DFT results

Nb5Si3 in I4/mcm, No. 140 was studied in B3LYP, where its a equals 6.618 Å and its unit cell dimension c equals 11.992 Å. As measured, it has a = 6.571, c = 11.889 Å (α, Cr5B3 type).

TaPt3 in P21/m was studied in RPBE, where its a equals 4.954 Å, its lattice constant b equals 5.630 Å, its unit cell dimension c equals 9.435 Å and its β equals 100.61 °.

Within r2SCAN+D4, Ca3Al2Si3O12 in Ia-3d is found to have an a of 11.816 Å. When it is measured, a = 11.851 Å (garnet, 298 K, X-ray diffraction).

Within RPBE, rutile-type CoF2 is found to have an a of 4.832 Å and a unit cell dimension c of 3.251 Å. In experiments on it, a = 4.7, c = 3.18 Å (rutile).

Within AM05, full-Heusler SnHfNi2 in Fm-3m, No. 225 is found to have an a of 6.190 Å. In experiments on it, a = 6.237 Å (AlCu2Mn type, powder).

Within BEEF-vdW, tolbachite (CuCl2) in C2/m, No. 12 is found to have an a of 7.806 Å, a lattice constant b of 3.341 Å, a unit cell dimension c of 7.287 Å and a β of 125.20 °. Experiment gives CuCl2 (C2/m) a = 6.897, b = 3.296, c = 6.816 Å (monoclinic layered, 293 K, x-ray powder diffraction, on the paper's own axes).

Within revPBE+D3, antigorite (Mg48Si34O147H62) is found to have an a of 7.203 Å, a lattice constant b of 9.265 Å, a unit cell dimension c of 43.514 Å and a β of 90.93 °.

Within r2SCAN0, V6O13 in C2/m, No. 12 is found to have an a of 11.858 Å, a lattice constant b of 3.630 Å, a unit cell dimension c of 10.112 Å and a β of 100.92 °. As measured, it has a = 11.922, b = 3.68, c = 10.138 Å (on the paper's own axes).

Within rVV10, magnetite (Fe3O4) in Fd-3m, No. 227 is found to have an a of 8.415 Å. Experimentally, it has a = 8.394 Å (magnetite, natural mineral from schist).

Within r2SCAN+rVV10, 1T-TiS2 is found to have an a of 3.411 Å and a unit cell dimension c of 5.740 Å. Measurements on it find a = 3.407, c = 5.695 Å (CdI2 type, single crystal, X-ray diffraction).

chalcopyrite CdSiP2 was studied in MS2, where its a equals 5.676 Å and its unit cell dimension c equals 10.448 Å. When it is measured, a = 5.678 Å.

Within DFT (PBE), β-SrCN2 in R-3m is found to have an a of 4.004 Å and a unit cell dimension c of 15.149 Å. When SrCN2 (R-3m) is measured, a = 3.973, c = 15.028 Å (293 K, diffraction).